Calculated properties

## CsSc₂ThTe₂ (P4mm, tetragonal)
DFT (r2SCAN) results
largest atomic magnetic moment: 0.63 μB
volume magnetization μ_0M: 0.00 T
spin polarization ratio at the Fermi energy (absolute value): 0.00 %
FM stabilisation energy against the most favourable competing order: -66 meV per magnetic atom

## Ti₅Re₃Ru (P3m1, trigonal)
DFT (r2SCAN) results
remark: the magnetic order is undecided
largest atomic magnetic moment: 0.39 μB
volume magnetization μ_0M: 0.00 T
spin polarization ratio at the Fermi energy (absolute value): 0.00 %
FM stabilisation energy against the most favourable competing order: -3 meV per magnetic atom

## Fe₃As₂ (C2/m, monoclinic)
DFT (r2SCAN) results
largest atomic magnetic moment: 2.92 μB
volume magnetization μ_0M: 0.80 T
spin polarization ratio at the Fermi energy (absolute value): 11 %
FM stabilisation energy against the most favourable competing order: -39.6 meV per magnetic atom

## MnFe3GeTe2 (P63/mmc)
DFT (r2SCAN) results
remark: the magnetic order is undecided
largest atomic magnetic moment: 4.30 μB
volume magnetization μ_0M: 0.29 T
spin polarization ratio at the Fermi energy (absolute value): 10 %
FM stabilisation energy against the most favourable competing order: -5 meV per magnetic atom

## Ba₄La₂Fe₃GaO₁₂F₂ (P4mm, tetragonal)
r2SCAN+U results
largest atomic magnetic moment: 3.89 μB
volume magnetization μ_0M: 0.00 T
FM stabilisation energy against the most favourable competing order: -236 meV per magnetic atom

## LiCuFe4O8 (P43212)
r2SCAN+U results
largest atomic magnetic moment: 3.92 μB
volume magnetization μ_0M: 0.16 T
FM stabilisation energy against the most favourable competing order: -268 meV per magnetic atom

## GdHO (Pnma, orthorhombic)
DFT (r2SCAN) results
largest atomic magnetic moment: 6.85 μB
volume magnetization μ_0M: 0.00 T
FM stabilisation energy against the most favourable competing order: -7 meV per magnetic atom

## CaNi₄In (F4̄3m, cubic)
DFT (r2SCAN) results
remark: the magnetic order is undecided
largest atomic magnetic moment: 0.20 μB
volume magnetization μ_0M: 0.09 T
spin polarization ratio at the Fermi energy (absolute value): 17 %
FM stabilisation energy against the most favourable competing order: 1 meV per magnetic atom

## higher manganese silicide Mn₄Si₇
hybrid DFT (HSE06) results
remark: the magnetic order is undecided
largest atomic magnetic moment: 2.44 μB
volume magnetization μ_0M: 0.00 T

## Gd₂Lu₂ScH₅O₅ (I4̄m2, tetragonal)
hybrid DFT (HSE06) results
largest atomic magnetic moment: 6.84 μB
volume magnetization μ_0M: 0.00 T
FM stabilisation energy against the most favourable competing order: -1 meV per magnetic atom

## Cu₆TaO₈ (I422, tetragonal)
DFT (r2SCAN) results
largest atomic magnetic moment: 0.46 μB
volume magnetization μ_0M: 0.00 T
spin polarization ratio at the Fermi energy (absolute value): 0.00 %
FM stabilisation energy against the most favourable competing order: -35 meV per magnetic atom

## Y₅Cu₄Zr₁₀N₂₀ (C2/m, monoclinic)
DFT (r2SCAN) results
remark: the magnetic order is undecided
largest atomic magnetic moment: 0.12 μB
volume magnetization μ_0M: 0.02 T
spin polarization ratio at the Fermi energy (absolute value): 57 %

## Li₃Mg₂FeO₆ (C2/m, monoclinic)
r2SCAN+U results
remark: the magnetic order is undecided
largest atomic magnetic moment: 2.80 μB
volume magnetization μ_0M: 0.33 T
FM stabilisation energy against the most favourable competing order: 0.0 meV per magnetic atom

## Lu3Hf2TiC4 (P-3m1)
DFT (r2SCAN) results
remark: the magnetic order is undecided
largest atomic magnetic moment: 0.07 μB
volume magnetization μ_0M: 0.02 T
spin polarization ratio at the Fermi energy (absolute value): 8 %

## FeAl₂VO₆ (R3, rhombohedral)
hybrid DFT (HSE06) results
remark: the magnetic order is undecided
largest atomic magnetic moment: 3.95 μB
volume magnetization μ_0M: 0.00 T
FM stabilisation energy against the most favourable competing order: -55 meV per magnetic atom

## MnTiN2 (Pna21)
DFT (r2SCAN) results
largest atomic magnetic moment: 3.73 μB
volume magnetization μ_0M: 0.00 T
FM stabilisation energy against the most favourable competing order: -196 meV per magnetic atom

## ScMn₆Ge₆ (P6/mmm, hexagonal)
DFT (r2SCAN) results
largest atomic magnetic moment: 2.42 μB
volume magnetization μ_0M: 0.00 T
spin polarization ratio at the Fermi energy (absolute value): 0.00 %
FM stabilisation energy against the most favourable competing order: -15 meV per magnetic atom
experiment: ordered moment = 2.12 μB (for Mn, 1.5 K, neutron powder diffraction)

## Co₂FeAl (P4/mmm, tetragonal)
DFT (r2SCAN) results
largest atomic magnetic moment: 2.97 μB
volume magnetization μ_0M: 1.28 T
spin polarization ratio at the Fermi energy (absolute value): 80 %
FM stabilisation energy against the most favourable competing order: 114 meV per magnetic atom
experiment: Co2FeAl (Fm-3m): saturation magnetisation = 1.23 T (bulk); CoFe0.5Al0.5 (Pm-3m): ordered moment = 2.68 μB (film, 10 nm, for Fe, 300 K, XMCD sum rules)

## NaGdI₄ (P2/m, monoclinic)
hybrid DFT (HSE06) results
largest atomic magnetic moment: 7.02 μB
volume magnetization μ_0M: 0.00 T
FM stabilisation energy against the most favourable competing order: 0.0 meV per magnetic atom

## TlFe₇Mo₁₂O₄₈ (P1, triclinic)
r2SCAN+U results
remark: the magnetic order is undecided
largest atomic magnetic moment: 4.04 μB
volume magnetization μ_0M: 0.05 T
FM stabilisation energy against the most favourable competing order: -5 meV per magnetic atom

## La₅Ir₂O₁₂ (C2/m, monoclinic)
DFT (r2SCAN) results
largest atomic magnetic moment: 0.60 μB
volume magnetization μ_0M: 0.00 T
FM stabilisation energy against the most favourable competing order: -31 meV per magnetic atom

## pyrochlore Gd₂Zr₂O₇
hybrid DFT (HSE06) results
largest atomic magnetic moment: 6.87 μB
volume magnetization μ_0M: 0.00 T
FM stabilisation energy against the most favourable competing order: -1 meV per magnetic atom

## HfRu₃Al₂ (P3̄m1, trigonal)
DFT (r2SCAN) results
remark: the magnetic order is undecided
largest atomic magnetic moment: 0.25 μB
volume magnetization μ_0M: 0.00 T
spin polarization ratio at the Fermi energy (absolute value): 0.00 %
FM stabilisation energy against the most favourable competing order: -1 meV per magnetic atom

## RhTi₂₃O₄₈ (Cm, monoclinic)
r2SCAN+U results
remark: the magnetic order is undecided
largest atomic magnetic moment: 0.50 μB
volume magnetization μ_0M: 0.01 T
FM stabilisation energy against the most favourable competing order: 0.0 meV per magnetic atom